Computed values

hexagonal ordered Ge₀.₅Sn₀.₅O₂ (space group P6₃mc); r²SCAN; average volume per atom: 24.4 Å³ per atom
TiNb2N3 (space group P-3m1); PW91; average volume per atom: 10.4 Å³ per atom
Zr4Ti2NbMoSi8 (space group Cm), -2.4% uniaxial strain along [010]; PBE; average volume per atom: 16.2 Å³ per atom
tetragonal potassium bismuth zirconium oxide (KBiZr₂O₆) (space group P4/mmm); SevenNet-l3i5 (machine-learned potential); average volume per atom: 14.6 Å³ per atom
hexagonal Ti₂SiPb (space group P6̄m2); PBEsol; average volume per atom: 19.2 Å³ per atom
trigonal ordered Sn₀.₂₅Si₀.₇₅ (space group P3̄m1); PET-OMAD-S (machine-learned potential); average volume per atom: 23.2 Å³ per atom
orthorhombic ordered PbHf₀.₅Ti₀.₅O₃ (space group Pmm2), (100) biaxial strain, ε = -1.2%; PBE; average volume per atom: 13.8 Å³ per atom
trigonal ordered ZnS₀.₇₅Se₀.₂₅ (space group P3m1); PBEsol; average volume per atom: 20.0 Å³ per atom
orthorhombic niobium chromium phosphide (NbCrP) (space group Pnma); PBE; average volume per atom: 13.7 Å³ per atom
tetragonal ordered Hf₁.₅Zr₀.₅CN (space group I4/mmm); r²SCAN; average volume per atom: 12.1 Å³ per atom
cubic titanium orthosilicate (space group F4̄3m); MACE-MPA-0+D3(BJ) (machine-learned potential); average volume per atom: 20.7 Å³ per atom
cubic B₄SbP₃ (space group P4̄3m); GFN1-xTB (tight binding); average volume per atom: 13.1 Å³ per atom
orthorhombic ordered Si₀.₅Ge₀.₅ (space group Pmm2); Tersoff (force field); average volume per atom: 21.3 Å³ per atom
HfZr2O6 (space group I4/mmm), at 6 GPa; PBEsol; average volume per atom: 10.5 Å³ per atom
orthorhombic nickel gallium arsenide (Ni₂GaAs) (space group Pmc2₁), (001) biaxial strain, ε = -1%; MACE-MPA-0 (machine-learned potential); average volume per atom: 13.7 Å³ per atom
trigonal ordered HfS₀.₅SeTe₀.₅ (space group P3m1), (0001) biaxial strain, ε = +1.2%; PBE+D3(BJ); average volume per atom: 25.0 Å³ per atom
tetragonal NbTiCN (space group P4/mmm); r²SCAN; average volume per atom: 10.5 Å³ per atom
rhombohedral gallium aluminum oxide (GaAlO₃) (space group R3); PBE; average volume per atom: 9.4 Å³ per atom
tetragonal intermetallic TiNbCuAl₅ (space group P4/mmm), (001) biaxial strain, ε = -1%; PET-MAD-S 1.6 (machine-learned potential); average volume per atom: 15.1 Å³ per atom
monoclinic ordered Sn₀.₆₂₅Ge₀.₃₇₅ (space group Cm), under uniaxial strain of +3% in the [010] direction; PBEsol; average volume per atom: 30.4 Å³ per atom
rhombohedral intermetallic PtNi₃Pb₄ (space group R3m); PW91; average volume per atom: 19.9 Å³ per atom
YGaN2 (space group Cm); LDA; average volume per atom: 14.0 Å³ per atom
hexagonal intermetallic LaAg₂ (space group P6/mmm); r²SCAN; average volume per atom: 24.8 Å³ per atom
cubic rubidium selenide, at 4 GPa; r²SCAN; average volume per atom: 36.5 Å³ per atom; vs measured: Rb2Se (Fm-3m) at ambient pressure: volume = 42.97 Å³/atom (diffraction)